First-principles data

We ran r²SCAN+SOC on a (010) film of CaZrSi2 (about 8 Å thick (on the ordered crystal's own axes), with La for the outermost Ca) and found that its work function is 3.32 eV.

We ran PET-OMAD-S (machine-learned potential) on a (1 0 0) slab of ordered Cd₀.₈Hg₀.₂S (No. 119) (8.4 Å film) and found that its γ_surf is 0.37 J/m^2.

When Y₃LuO₃S₃ (No. 6) is calculated with DFT-r2SCAN (remark: doubtful: it includes the strain energy of another functional's geometry), the mixing enthalpy with respect to Pm Y₄O₃S₃ and Pm Lu₄O₃S₃ is 6.971 meV atom⁻¹.

We ran PET-OMat-S (machine-learned potential) on an arsenic atom occupying a selenium lattice site (As_Se) in lanthanum copper oxyselenide (LaCuOSe) (No. 129) (1 in 8) and found that its substitution energy E_sub is 1.04 eV.

We ran DFT-PBEsol on SnGeSi₂O₈ (No. 1) and found that its formation energy per atom is -2.20 eV/atom.

We ran DFT-PBE on TaV2Nb3C6 (C2/m) and found that its average DOS within approximately ±0.4 eV of the Fermi level is 0.424 states/eV per atom and its mixing enthalpy with respect to C2/m TaNbC₂ and C2/m VNbC₂ is 6.598 meV atom⁻¹.

Measurements on Sr4Bi3 (I-43d) find a = 10.101 Å (diffraction). When Sr₄Bi₃ (No. 220) is calculated with DFT-PBE, the unit-cell parameter a is 10.22 angstrom.

When Hf₄ZrNbC₂N₄ (No. 38) is calculated with PET-OMAD-S (machine-learned potential), the VRH shear modulus G is 157.3 GPa, the Young's modulus (Voigt–Reuss–Hill average) is 390.9 GPa, the highest phonon frequency at q = 0 for the cell used in the calculation is 621.2 cm^-1 and the mixing enthalpy with respect to I4mm Hf₂ZrCN₂ and I4mm Hf₂NbCN₂ is -1.075 meV atom⁻¹.

Measurements on SnS2 (P-3m1) find an ionisation energy of 6.54 eV. We ran DFT (LDA) on a nanosheet of 2H-tin disulfide (No. 164) (1 layer) and found that its valence band maximum below the vacuum level is 6.92 eV.

When a (0 0 1) slab of platinum diarsenide (PtAs₂) (No. 12) (22.1 Å film) is calculated with optB88-vdW (remark: doubtful: it includes the strain energy of another functional's geometry), the γ_surf is 0.81 J/m^2.

When the (10-10) surface of Fe2Si (P-3m1) (13.5 Å film) is calculated with DFT-PBEsol, the γ_surf is 2.59 J/m^2.

When LiAg₃Cl₄ (No. 12) is calculated with DFT-PBE, the theoretical band gap Eg is 1.50 eV.

We ran DFT-r2SCAN on an oxygen atom occupying a nitrogen lattice site (O_N) (site 3 of 4) in Hf₂NbCN₂ (No. 25) (25% O) (remark: doubtful: the average over energy may be far from the value at the Fermi level itself, and can even change the other way) and found that its average DOS within approximately ±0.4 eV of the Fermi level is 0.305 states/eV per atom.

We ran PBE+D3(BJ) on a nanosheet of NbWSe₄ (No. 12) (1 layer) and found that its mean nearest-neighbour (NN) spacing is 2.552 angstrom, its vertical distance between the top and bottom atoms is 3.437 angstrom, its unit-cell parameter a is 3.364 angstrom and its length of lattice vector b is 5.828 angstrom.

We ran DFT-PBEsol on Y₃LuHf₈Zr₄ (No. 187) and found that its formation energy per atom is 0.07 eV/atom.

In the lab, CuO (C2/c) shows a work function of 5.34 eV (photoemission). When the (101) surface of CuO (P42/mmc) (5.1 Å film) is calculated with PBE+D3(BJ), the work function is 5.62 eV.